Calculated properties

1. MgLaIrSi2 (I-4m2): HSE06 calculated band gap 0.00 eV
2. TaNb2Co9, (0001) thin film, about 12 Å thick (on the ordered crystal's own axes), with Ir for the outermost Co: HSE06 calculated band gap 0.00 eV
3. NaLiZnSe2 (C2/m), (110) surface, 7.6 Å film: optB88-vdW calculated band gap 2.13 eV
4. Cu8GaAl2 (P-1), (100) surface, 10.6 Å film: HSE06 calculated band gap 0.00 eV
5. GaAlNAs (Pmn2_1), (100) surface, 8.7 Å film: PBEsol+D3 calculated band gap 1.16 eV
6. Zn3CdSn4As6Sb2 (P1): HSE06 calculated band gap 0.39 eV
7. Hf2WIrO8 (Cmm2), (100) surface, 10.2 Å film: GGA-PBEsol (remark: doubtful: the cell isn't fully relaxed) calculated band gap 0.00 eV
8. TiNb4Mo5 (P4/mmm), (110) surface, 9.0 Å film: HSE06 calculated band gap 0.00 eV
9. La4YIn5 (P4/mmm), (110) surface, 8.1 Å film: HSE06 calculated band gap 0.00 eV
10. RuRh2Co (R-3m): r²SCAN calculated band gap 0.00 eV
11. Na3ErCl6 (P2_1/c): HISS calculated band gap 6.13 eV
12. Ag2AlBSe4 (I-4): HSE03 calculated band gap 2.23 eV
13. LaCo2Zn5, (010) thin film, about 7 Å thick (on the ordered crystal's own axes), with Cd for the outermost Zn: GGA-PBEsol calculated band gap 0.00 eV
14. VGe2 (Fmmm): PBEsol+DMFT calculated band gap 0.00 eV
15. BeHgZnS3 (Imm2), (100) surface, 3.7 Å film: HSE06 calculated band gap 2.80 eV
16. Nb2MoCo (Fm-3m), (110) surface, 4.4 Å film: HSE06 calculated band gap 0.00 eV
17. tristrontium dibismuthide (P-3m1), (11-20) surface, 5.6 Å film: r²SCAN calculated band gap 0.72 eV
18. Sr2Ir2GaGe (P4mm): BEEF-vdW calculated band gap 0.00 eV
19. Ta8Au (I4/mmm), (001) surface, 6.8 Å film: r²SCAN calculated band gap 0.00 eV
20. Ti2Sn3S6Se4 (C2/m), 2D sheet, 1 layer: HSE06+D3(BJ) calculated band gap 0.00 eV
21. NiAgIn2 (Imm2), (010) surface, 8.6 Å film: HSE06 calculated band gap 0.00 eV
22. lithium orthovanadate (P2/c): B1WC calculated band gap 3.66 eV [measured: Li3VO4 (Pmn21): optical gap = 3.87 eV (single crystal, UV-visible transmission edge)]
23. In4SiGeO2 (C2): HSE06 calculated band gap 0.00 eV
24. LiTiPtGa (P4/nmm): HSE06 calculated band gap 0.00 eV